Simulation summary

At the DFT (PBEsol) level, Hg1 Mg1 P4 Si2 (space group I-4) shows an incompressibility of 81 GPa.

According to r2SCAN meta-GGA, WAgPtNi (space group I-4m2) (on the lattice of WRhPtNi) has a direction-averaged resistivity scaling figure of merit (ρ_0λ) of 11.39 10⁻¹⁶ Ω m², an in-plane ρλ product of 9.002 10⁻¹⁶ Ω m² and a ρ_0λ along c of 24.29 10⁻¹⁶ Ω m².

According to r2SCAN+rVV10, Cu2 In1 (space group Fd-3m) has a ΔE_f of -0.05 eV per atom. Measurements on Cu2 In1 (η, P63/mmc) find a formation enthalpy of -24 kJ/mol.

According to HISS, RhGe2 (space group I4/mcm) has a min. optical phonon freq. at Γ (imag. as negative) of 109.8 cm-1.

According to r2SCAN meta-GGA, Ga1 O1 Sc3 (space group Pmmm) (remark: doubtful) has an electron-phonon coupling parameter of 0.318 and an electron MFP at room temperature of 5.936 nm.

According to HSE06 hybrid DFT, cadmium diarsenide (space group I4122) ((110) in-plane biaxial strain of -3%) has a lattice strain Δd/d_0 of the (110) planes of 1.807 %.

At the HISS level, Zr3In (space group Pmmm) shows a volume per atom of 22.7 Å3/atom. As measured, Zr3In (Pm-3m) has a volume of 22.18 Å³/atom (diffraction).

According to MACE-MPA-0 (machine-learned potential), Ga3 Ir2 Ti3 (space group P-62m) has a min. optical phonon freq. at Γ (imag. as negative) of 70.83 cm-1.